{"formula": "CS2", "sg": "Pnma", "observed": "CS2 (Cmce): highest zone-centre phonon = 1530 cm⁻¹ (ATR infrared)", "xc": "HSE06+D3", "remark": "without LO-TO splitting", "maximum zone-center phonon frequency (no LO-TO splitting) [cm-1]": 1574}
{"formula": "Y2OS2", "sg": "P4/nmm", "xc": "HSE06+D3(BJ)", "remark": "without LO-TO splitting", "maximum zone-center phonon frequency (no LO-TO splitting) [cm-1]": 571}
{"formula": "Lu4CSe3", "sg": "Cmmm", "xc": "SevenNet-0 (machine-learned potential)", "remark": "without LO-TO splitting", "maximum zone-center phonon frequency (no LO-TO splitting) [cm-1]": 448}
{"formula": "CrPd2Cu6", "sg": "C2/m", "xc": "MACE-MPA-0 (machine-learned potential)", "remark": "without LO-TO splitting", "maximum zone-center phonon frequency (no LO-TO splitting) [cm-1]": 215}
{"formula": "RuIr4Ni5", "sg": "P3m1", "xc": "PET-OMat-S (machine-learned potential)", "remark": "without LO-TO splitting", "maximum zone-center phonon frequency (no LO-TO splitting) [cm-1]": 276}
{"formula": "La2GeBr2", "sg": "P-3m1", "xc": "PET-OMAD-S+D3(BJ) (machine-learned potential)", "remark": "doubtful: it relaxed to a cell whose proportions differ from the given one's by over 8%; without LO-TO splitting", "maximum zone-center phonon frequency (no LO-TO splitting) [cm-1]": 163}
{"formula": "NbRuCu", "sg": "I4mm", "xc": "SG4", "remark": "without LO-TO splitting", "maximum zone-center phonon frequency (no LO-TO splitting) [cm-1]": 242}
{"formula": "TlGaSSe", "sg": "P3m1", "xc": "LDA", "remark": "without LO-TO splitting", "maximum zone-center phonon frequency (no LO-TO splitting) [cm-1]": 286}
{"formula": "Ag15P4S16Cl3", "sg": "I-43d", "xc": "PBEsol", "remark": "without LO-TO splitting", "maximum zone-center phonon frequency (no LO-TO splitting) [cm-1]": 539}
{"formula": "Y4InGaN2", "sg": "P-6m2", "xc": "MACE-MPA-0 (machine-learned potential)", "remark": "without LO-TO splitting", "maximum zone-center phonon frequency (no LO-TO splitting) [cm-1]": 305}
{"formula": "Ba2Pd4Zn3Ga", "sg": "P-4m2", "xc": "SevenNet-0 (machine-learned potential)", "remark": "without LO-TO splitting", "maximum zone-center phonon frequency (no LO-TO splitting) [cm-1]": 152}
{"formula": "V2FeCo3", "sg": "C2", "xc": "PET-OMat-S (machine-learned potential)", "remark": "without LO-TO splitting", "maximum zone-center phonon frequency (no LO-TO splitting) [cm-1]": 320}
{"formula": "TiPdZn6", "sg": "C2/m", "xc": "PET-OMAD-S (machine-learned potential)", "remark": "without LO-TO splitting", "maximum zone-center phonon frequency (no LO-TO splitting) [cm-1]": 259}
{"formula": "FeSn2C6P6", "sg": "P-31m", "xc": "rVV10", "remark": "without LO-TO splitting", "maximum zone-center phonon frequency (no LO-TO splitting) [cm-1]": 1231}
{"formula": "PdNiSn", "sg": "P4/nmm", "xc": "SevenNet-l3i5 (machine-learned potential)", "remark": "without LO-TO splitting", "maximum zone-center phonon frequency (no LO-TO splitting) [cm-1]": 235}
{"formula": "Hf2TaB6", "sg": "P6/mmm", "xc": "PET-MAD-S 1.6 (machine-learned potential)", "remark": "without LO-TO splitting", "maximum zone-center phonon frequency (no LO-TO splitting) [cm-1]": 784}
{"formula": "Cu2TiN2", "sg": "P-3m1", "xc": "SevenNet-0 (machine-learned potential)", "remark": "without LO-TO splitting", "maximum zone-center phonon frequency (no LO-TO splitting) [cm-1]": 479}
{"formula": "Ni2Cu3", "sg": "Immm", "xc": "EAM (force field)", "remark": "without LO-TO splitting", "maximum zone-center phonon frequency (no LO-TO splitting) [cm-1]": 285}
{"formula": "PbSn4S5", "sg": "I4", "xc": "PET-OMat-S (machine-learned potential)", "remark": "without LO-TO splitting", "maximum zone-center phonon frequency (no LO-TO splitting) [cm-1]": 196}
{"formula": "Pd5Zn3", "sg": "Cmmm", "xc": "MACE-MPA-0 (machine-learned potential)", "remark": "without LO-TO splitting", "maximum zone-center phonon frequency (no LO-TO splitting) [cm-1]": 210}
{"formula": "TiFeSi2", "sg": "Fm-3m", "xc": "PET-OMat-S (machine-learned potential)", "remark": "without LO-TO splitting", "maximum zone-center phonon frequency (no LO-TO splitting) [cm-1]": 317}
{"formula": "Ag5Cu3", "sg": "I4mm", "xc": "EAM (force field)", "remark": "without LO-TO splitting", "maximum zone-center phonon frequency (no LO-TO splitting) [cm-1]": 212}
{"formula": "ZrPd2Cu", "sg": "I4/mmm", "xc": "PBEsol", "remark": "without LO-TO splitting", "maximum zone-center phonon frequency (no LO-TO splitting) [cm-1]": 203}
{"formula": "Ba2CoOsO6", "sg": "Fm-3m", "xc": "MACE-MPA-0 (machine-learned potential)", "remark": "not the ground state; without LO-TO splitting", "maximum zone-center phonon frequency (no LO-TO splitting) [cm-1]": 650}